Calculated properties

Experiment gives bulk LaOBiS2 (tetragonal layered, CeOBiS2 type, P4/nmm) a band gap of 1.0 eV (powder, diffuse reflectance). With PBE+D3(BJ), we obtain for a freestanding sheet of tetragonal LaOBiS2 (2 layers) a theoretical band gap of 0.7 eV. With DFT (PBEsol), we obtain for a tetragonal AuPS4(100) slab (I-4) (13.1 Å film) (remark: doubtful: it includes the strain energy of another functional's geometry) a surface energy of -0.1 J/m2. With DFT (PBEsol), we obtain for a neutral Te vacancy (site 4 of 4) in a sheet of SnGeBi4Se4Te4 (28-atom cell) a work function of 5.1 eV. With DFT (PBE), we obtain for neutral interstitial Li in litharge (PbO) (32-atom cell) (remark: doubtful) a net spin moment of the cell of 0.000 μB and a largest spin moment on one atom of 0.000 μB. Calculations on a monoclinic CaZrCo4Si4(010) slab (C2/m) (7.6 Å film) with r2SCAN meta-GGA (remark: doubtful: it includes the strain energy of another functional's geometry) yield a surface energy of 2.3 J/m2. Calculations on a neutral O-site vacancy (next to 3 Mg and 3 Zn) in trigonal Mg2ZnO3 (P-3m1) (24-atom cell, from the pure elements) with WC (remark: doubtful: it includes the strain energy of another functional's geometry) yield a defect formation energy of 5.6 eV. As measured, bulk ZnS (cubic, F-43m) has a band gap of 3.68 eV (298 K). With HSE06@PBE, we obtain for the (110) surface plane of sphalerite (ZnS) (9.5 Å film) a theoretical smallest direct gap of 3.549 eV. When bulk MgSe (zincblende, F-43m) is measured, the band gap is 4.0 eV. With HSE06@PBE, we obtain for the (110) surface of zinc-blende MgSe (F-43m) (8.4 Å film) a theoretical band gap of 3.7 eV. With LAK, we obtain for tetragonal CdAlGaSe4 (I-4) (remark: doubtful) a hole mass (harmonic mean over directions) of 0.491 m_e. In experiments on Sb2Se3 (orthorhombic, Pbnm setting, Pnma), the ionisation energy is 5.13 eV ((100) face, XPS valence band edge and secondary electron cut-off). With DFT-LDA, we obtain for a freestanding sheet of orthorhombic Sb2Se3 (Pnma) (2 layers) an ionization energy of 5.1 eV. When MoSe1.5Te0.5 (alloy, P63/mmc) is measured, the optical gap is 1.42 eV (1 layer, photoluminescence peak). Calculations on trigonal ordered MoSe1.5Te0.5 (P3m1) with WC yield a theoretical widest gap near the Fermi level of 0.531 eV and a theoretical gap between filled and empty levels of 0.531 eV. Calculations on the (110) surface of WMoGe2Si2 (P4mm) (4.6 Å film) with PET-OMAD-S (machine-learned potential) yield a surface energy of 1.9 J/m2. Calculations on neutral Mo on the vanadium site in trigonal MoVS2Te2 (P3m1) (24-atom cell, from the pure elements) with DFT-LDA (remark: doubtful: it includes the strain energy of another functional's geometry) yield a defect formation energy of 0.3 eV. With DFT (PBE), we obtain for an Ag dopant on a Zn site in rhombohedral ordered Cd0.5Zn0.5Te (R3m) (1 in 7) (remark: doubtful) a substitution energy of 1.1 eV. Calculations on a Ta dopant on a vanadium site in hexagonal Ca3VCAs2 (P-6m2) (1 in 4) with PW91 yield a density of states within about 0.4 eV of the Fermi level of 0.700 states/eV per atom, a spin polarisation near the Fermi level of 7.06 %, a net spin moment of the cell of 6.368 μB and a largest spin moment on one atom of 1.699 μB. With PBE+D3, we obtain for a freestanding sheet of trigonal PbSiN2 (P3m1) (3 layers) (remark: doubtful) a work function of 5.8 eV. With r2SCAN meta-GGA, we obtain for Ti4CN3 (R-3m) a density of states within about 0.4 eV of the Fermi level of 0.350 states/eV per atom. Calculations on monoclinic In4N3BrCl2 (Cm) with MACE-MPA-0 (machine-learned potential) (remark: doubtful: it relaxed to a cell whose proportions differ from the given one's by over 8%) yield an energy of formation of -0.2 eV/atom. With DFT (PBE), we obtain for the (11-20) surface of CdSiAs2 (R3m) (8.2 Å film) (remark: doubtful: it includes the strain energy of another functional's geometry) a surface energy of 0.2 J/m2. Calculations on Cd2TeSe (P4/mmm) with DFT (PBEsol) yield an energy of mixing from CdTe and CdSe in the Fm-3m structure of 34.23 meV/atom. With DFT (PBE), we obtain for the (100) surface of PtPdSi2 (Pmn21) (7.1 Å film) a mean distance to the nearest neighbour of 2.394 Å, a distance between the film's outermost nuclei of 5.230 Å and a shortest distance between two atoms of 2.360 Å. Calculations on tetragonal Fe2CoNiAl4 (P4/mmm) with PET-OMat-S (machine-learned potential) yield a volume of 12 Å³/atom. Calculations on orthorhombic Ba2Pb2Hf2ZrTiO12 (Fmmm) with DFT (PBE) yield a theoretical band gap of 2.7 eV. Calculations on a monoclinic In2AlPAs2(010) slab (Cm) (6.2 Å film) with HSE06 hybrid DFT yield a theoretical band gap of 1.1 eV.